Calculated properties

Within PBEsol, Ga4SbAs3 in No. 215 is found to have a Vickers hardness HV from an empirical formula of 5.786 GPa, a polycrystalline longitudinal sound velocity of 4.606 km/s, an isotropic aggregate VS of 2.670 km/s and a Debye temperature derived from elastic moduli of 305.2 K.

In experiments on GaSb (F-43m), the Knoop hardness is 4.4 GPa, the longitudinal speed of sound is 4.26 km/s (298 K), the transverse speed of sound is 2.52 km/s and the Debye temperature is 266 K. GaSb (gallium antimonide) was studied in PBEsol, where its Vickers hardness HV from an empirical formula equals 4.651 GPa, its polycrystalline longitudinal sound velocity equals 4.082 km/s, its isotropic aggregate VS equals 2.353 km/s and its Debye temperature derived from elastic moduli equals 254.4 K.

Within PBE, B4PN3 in No. 215 is found to have a Vickers hardness HV from an empirical formula of 39.45 GPa, a polycrystalline longitudinal sound velocity of 13.85 km/s, an isotropic aggregate VS of 8.948 km/s and a Debye temperature derived from elastic moduli of 1501 K.

Experiment gives Sn (Fd-3m) a Debye temperature of 210 K (gray). Experiment gives Sn (I41/amd) a Vickers hardness of 0.0696 GPa (polycrystal, load 0.49 N, Vickers microhardness), a longitudinal speed of sound of 3380 m/s (293 K) and a transverse speed of sound of 1.67 km/s (polycrystal, 295 K). alpha-tin was studied in PBEsol, where its Vickers hardness HV from an empirical formula equals 3.331 GPa, its polycrystalline longitudinal sound velocity equals 3.555 km/s, its isotropic aggregate VS equals 1.977 km/s and its Debye temperature derived from elastic moduli equals 200.5 K.

Experiment gives BP (F-43m) a microindentation hardness of 37 GPa (sphalerite (L.T.)) and a Debye temperature of 985 K. zinc-blende boron phosphide was studied in PET-OMAD-S (machine-learned potential), where its Vickers hardness HV from an empirical formula equals 20.15 GPa, its polycrystalline longitudinal sound velocity equals 10.59 km/s, its isotropic aggregate VS equals 6.662 km/s and its Debye temperature derived from elastic moduli equals 966.3 K.